Calculations on tetragonal PbTiO3 (P4mm) with PBEsol yield a formation energy of -2.38 eV/atom. In the lab, it shows a formation enthalpy of -1198.7 kJ/mol (macedonite, 298.15 K). Calculations on 1T-platinum disulphide (P-3m1) with r2SCAN+D4 yield a formation energy of -0.45 eV/atom. In experiments on it, the formation enthalpy is -26 kcal/mol (298 K). With vdW-DF3-opt2, we obtain for α-SrSiO3 (C2/c) an atomic volume of 14.9 Å^3/atom. In experiments on it, the volume is 14.92 Å³/atom (293 K, diffraction). With r2SCAN+D3, we obtain for A15 V3Sn (remark: in its own antiferromagnetic order) a total magnetic moment per atom of 0.00 μB/atom. With CAM-B3LYP, we obtain for tetragonal Tl2CdSnSe4 (I-42m) (structure from r2SCAN with the rVV10 vdW correction) a computed band gap of 3.49 eV. Experimentally, it has a band gap of 1.39 eV (optical). With B3LYP, we obtain for tetragonal MnNi (P4/mmm) a formation energy of -0.43 eV/atom. With vdW-DF-cx, we obtain for D022 NbAl3 (I4/mmm) an atomic volume of 15.8 Å^3/atom. With r²SCAN, we obtain for monoclinic KCu3S2 (C2/m) a cohesive energy (Ec) of 3.64 eV/atom. With revPBE+D3, we obtain for cubic uranium trisilicide (Pm-3m) an a-axis length of 3.941 angstrom. Experimentally, it has a = 4.04 Å (AuCu3 type, given as U-U distance). With HSEsol, we obtain for orthorhombic molybdenum(II) iodide (Cmce) a total magnetic moment per atom of 0.00 μB/atom. Calculations on orthorhombic BaI2 (Pnma) with PBE yield an a-axis length of 8.969 angstrom, a length of lattice vector b of 5.430 angstrom and a unit-cell edge length c of 10.840 angstrom. Measurements on BaI2 (Pnma) find a = 8.922, b = 5.304, c = 10.695 Å (diffraction, on the paper's own axes). With r2SCAN+D3, we obtain for monoclinic Ba3Sr2Ti5O15 (C2/m) an a-axis length of 16.739 angstrom, a length of lattice vector b of 5.585 angstrom, a unit-cell edge length c of 6.840 angstrom and a unit cell parameter beta of 105.80 °. With AM05, we obtain for tetragonal Li2PbGeS4 (I-42m) an atomic volume of 20.6 Å^3/atom. With BLYP, we obtain for indium monophosphide a G_iso of 29.9 GPa, an orientation-averaged Young's modulus of 74.6 GPa, a ν (polycrystalline) of 0.246, an elastic constant C11 of 76.0 GPa, an elastic constant C12 of 35.4 GPa and an elastic constant C13 of 35.4 GPa. As measured, it has a shear modulus of 34.3 GPa (isotropic average of measured elastic constants), a Young's modulus of 89 GPa, a Poisson's ratio of 0.36, a C11 of 102.2 GPa (zinc-blende, single crystal, 298 K, average of three measurements, ultrasound velocity) and a C12 of 58 GPa (cubic, single crystal, 298 K). Calculations on C14 zirconium dialuminide with BLYP yield an atomic volume of 18.2 Å^3/atom. Calculations on RhSb3 (Im-3) with HSE06 yield a computed band gap of 0.19 eV. Calculations on triclinic barium zinc diphosphate (P-1) with r2SCAN0 yield a formation energy of -2.71 eV/atom. Calculations on hexagonal osmium (P63/mmc) with rVV10 yield an elastic constant C33 of 777 GPa, an elastic constant C44 of 241 GPa and an elastic constant C66 of 243 GPa. When Os (P63/mmc) is measured, the C33 is 819.9 GPa (single crystal, 300 K), the C44 is 270 GPa (single crystal) and the C66 is 268 GPa (single crystal). Calculations on NH4Cl (P-43m) with r2SCAN+rVV10 yield an incompressibility of 29 GPa. When NH4Cl (solid, Pm-3m) is measured, the bulk modulus is 17.8 GPa (293 K, cubic, from single-crystal elastic constants). With r2SCANh, we obtain for cubic Laves phase LuAl2 (Fd-3m) an a-axis length of 7.710 angstrom. Experiment gives it a = 7.742 Å (Cu2Mg type). Calculations on cubic thallium vanadium sulfide (I-43m) (structure from r2SCAN with the rVV10 vdW correction) with CAM-B3LYP yield a computed Eg^dir of 5.44 eV. As measured, Tl3VS4 (I-43m) has an optical gap of 1.8 eV (optical transmittance edge). Calculations on dimorphite (tetraarsenic trisulfide) with revPBE (remark: it relaxed far from the starting structure; from a calculation that gave no moduli) yield an elastic constant C11 of 0.2 GPa, an elastic constant C12 of 0.0 GPa, an elastic constant C13 of 0.0 GPa, an elastic constant C33 of 0.1 GPa, an elastic constant C44 of 0.1 GPa and an elastic constant C66 of 0.0 GPa. With revTPSS, we obtain for metallic silver an a-axis length of 4.051 angstrom. In experiments on it, a = 4.078 Å (fcc, 293 K). With revPBE+D3, we obtain for wolframite nickel tungsten oxide (remark: D3 may have made this false) a static dielectric constant κ of 19.4. Experimentally, it has a static permittivity of 13.3 (wolframite, ceramic, at microwave frequency). With vdW-DF-cx, we obtain for B11 TiAu an a-axis length of 3.311 angstrom and a unit-cell edge length c of 6.022 angstrom. When it is measured, a = 3.335, c = 6.028 Å. Calculations on orthorhombic Ba2YInSe5 (Cmc21) with revTPSS yield a computed band gap of 1.27 eV. Experimentally, Ba2YInSe5 (Cmc21) has a band gap of 2.31 eV (powder, diffuse reflectance). Calculations on 1T-TiSe2 (P-3m1) with r2SCAN+rVV10 yield an elastic constant C33 of 39.2 GPa, an elastic constant C44 of 13.7 GPa and an elastic constant C66 of 46.3 GPa. Experimentally, it has a C33 of 39 GPa (trigonal, single crystal, inelastic neutron scattering), a C44 of 14.3 GPa and a C66 of 39 GPa (trigonal, single crystal, inelastic neutron scattering). With evGW0, we obtain for Ta3N5 (Cmcm) (on the r2SCAN structure) a computed Eg^dir of 2.52 eV. Calculations on hexagonal In2BP3O12 (P63/m) (structure relaxed at the r²SCAN level) with G₀W₀@r2SCAN yield a computed band gap of 7.49 eV. With PBE0, we obtain for monoclinic Tl2TeI6 (P21/c) (structure from r2SCAN with the rVV10 vdW correction) a computed Eg^dir of 2.79 eV. In experiments on it, the optical gap is 1.47 eV (optical). Calculations on monoclinic magnesium gallium sulfide (C2/c) with HSE06 yield a static dielectric constant κ of 9.2. Calculations on orthorhombic potassium triniobate (Cmcm) with B3LYP yield a computed band gap of 4.44 eV. As measured, it has an optical gap of 3.7 eV (at an unstated temperature, on a powder).